First-principles data

[r²SCAN] cubic rubidium perchlorate: volume per atom = 18.4 Å³/atom [expt.: volume = 18.65 Å³/atom (diffraction)]
[r²SCAN] tetragonal Fe8Co2Be5Si5 [#87]: volume per atom = 9.7 Å³/atom
[r²SCAN+U] monoclinic Ti8O11 [#12]: volume per atom = 10.9 Å³/atom
[r²SCAN] Ti4O5 [I4/m]: volume per atom = 10.0 Å³/atom
[GGA-PBE] orthorhombic NaLa(CO3)2 [#26]: volume per atom = 13.3 Å³/atom
[GGA-PBE] hexagonal V2FeB6 [#191]: volume per atom = 7.7 Å³/atom
[rev-vdW-DF2] B1 silver(I) bromide: volume per atom = 23.9 Å³/atom [expt.: volume = 24.07 Å³/atom (diffraction)]
[r²SCAN] Zr6Ta2C7 [Fm-3m]: volume per atom = 13.2 Å³/atom